columbite-type MgV₂O₆
functional: r²SCAN
phonon thermal conductivity κph in the direction where it is highest, from the Boltzmann equation with r2SCAN at 300 K: 7.07 W/mK

rhombohedral Si(BO₃)F (#146)
functional: r2SCAN, of the electrons alone, at long wavelengths
optical birefringence: 0.117
refractive index (RI): 1.386

rhombohedral KNb₃O₆(SeO₃)₂ (#155)
functional: r2SCANh, of the electrons alone, at long wavelengths
optical birefringence: 0.323
refractive index (RI): 1.918

tetragonal CuBe₂GaSe₄ (#121)
functional: Boltzmann equation in r2SCAN
ratio of coherence conductivity κc to total lattice thermal conductivity κL at 300 K (BTE with the r2SCAN functional): 0.66 %
lattice thermal conductivity anisotropy ratio κ_max/κ_min at 300 K (BTE, r2SCAN): 1.17
lowest directional κL at 300 K (r2SCAN, phonon BTE): 15.25 W/mK
mean fractional phonon linewidth ⟨Γ/ω⟩ at T = 300 K from r²SCAN: 0.9 %
r2SCAN direction-averaged lattice thermal conductivity κL at 300 K: 16.96 W/mK

rhombohedral Zn₃GaAl₄ (#166)
functional: GGA-PBEsol
magnetic moment per atom: 0.00 Bohr magnetons per atom

orthorhombic TbReCo (#74)
functional: r²SCAN
volume: 17.3 A^3/atom

rhombohedral SrSnN₂ (#166), carriers: electrons, per-atom: 0.1
functional: r²SCAN
r2SCAN superconducting transition temperature at a doping of 0.1 electrons per atom: 15.7 K
anisotropic Tc at a doping of 0.1 electrons per atom (r2SCAN): 16.2 K
e-ph coupling parameter for 0.1 excess electrons per atom using the r²SCAN functional: 0.86
logarithmic average phonon frequency ω_log at a doping of 0.1 electrons per atom in r2SCAN: 25.9 meV

rocksalt SnSe
functional: r2SCAN+rVV10
density ρ: 6.12 g/cm3
E_coh: 3.50 eV atom⁻¹
N(EF): 0.013 per eV per atom
measured: SnSe (Pnma): density 6.179 g/cm³ (273 K), cohesive energy 619 kJ/mol (heats of formation)

tetragonal CrWO₄ (#113)
functional: Boltzmann equation in r2SCAN
ratio of coherence conductivity κc to total lattice thermal conductivity κL at 300 K (BTE with the r2SCAN functional): 2.18 %
mean ratio of phonon line width to phonon frequency at 300 K (DFT-BTE, r2SCAN): 0.98 %

hexagonal NaBaP (#189)
functional: r2SCAN+rVV10
volume: 28.1 A^3/atom
measured: volume 28.37 Å³/atom (diffraction)

hexagonal NaMgB₄ (#191)
functional: r²SCAN
elastic shear modulus: 89 GPa
Young modulus: 213 GPa

scheelite-type PbMoO₄, temperature: 300
functional: Boltzmann equation in PBEsol
mean κL at 300 K (BTE, PBEsol): 1.38 W/mK
smallest eigenvalue of κ_lat (PBEsol, phonon BTE, T = 300 K): 1.27 W/mK
lattice thermal conductivity anisotropy κ_max/κ_min at 300 K (PBEsol, BTE): 1.13
phonon ⟨Γ/ω⟩ at 300 K (PBEsol, BTE): 4.79 %
κC/(κP + κC) at T = 300 K (PBEsol phonon BTE): 23.59 %
measured: thermal conductivity 1.5 W/(m K) (295 K, quoted from Pinnow et al.)

hexagonal TiReC₂ (#194)
functional: GGA-PBEsol
enthalpy of formation: -0.32 eV atom⁻¹

rhombohedral K₃Zn₇TlSn₆Sb₁₀ (112̄0) surface (#161), another cut
functional: r²SCAN
remark: perhaps lowered by a distortion
surface formation energy: 0.41 J m⁻²

kyanite (Al₂SiO₅)
functional: HSE
calculated Eg^dir: 7.82 eV
measured: band gap 9.4 eV (kyanite, 300 K, normal-incidence specular reflectance)

AgAuGaAlTe4 (I-4)
functional: HSE
magnetic moment per atom: 0.00 Bohr magnetons per atom

CsPr2LuI2O12 (R-3)
functional: r2SCAN0
remark: 4f levels left out
calculated Eg^dir: 6.21 eV

hexagonal Ti₅Si₃C (213̄0) surface (#193)
functional: r²SCAN
surface formation energy: 2.30 J m⁻²

LiNiCr(PO4)2 (Cm), temperature: 300
functional: Boltzmann equation in r2SCAN+U
remark: without scattering by spins
r2SCAN+U direction-averaged lattice thermal conductivity κL at 300 K: 9.60 W/mK
minimum over directions of the lattice thermal conductivity κl at 300 K from Boltzmann transport using r2SCAN with a Hubbard U correction: 7.00 W/mK
ratio of κph along the most conductive direction to that along the least conductive (300 K, Boltzmann equation, r²SCAN+U): 1.59

YCo4Ga (Cmmm), (131) surface
functional: r²SCAN
surface formation energy: 1.86 J m⁻²

rhombohedral SnGeTe₂ (#160)
functional: strained cells' stresses (r2SCAN+rVV10)
AMSET input longitudinal modulus: 50 GPa

monoclinic U₂Mo₂C₃ (001) surface (#12)
functional: GGA-PBEsol
surface formation energy: 2.51 J m⁻²

tetragonal In₃GaSb₄ (#121)
functional: HSE06+D3
enthalpy of formation: -0.13 eV atom⁻¹

cubic BP
functional: G0W0 with the Wannier-Mott model (from r2SCAN)
remark: estimated for the indirect exciton, with the direct one at 4.49 eV, and with the binding by the Wannier-Mott model
calculated optical band gap (G0W0-BSE): 2.12 eV
measured: band gap 2.2 eV (powder, optical spectroscopy)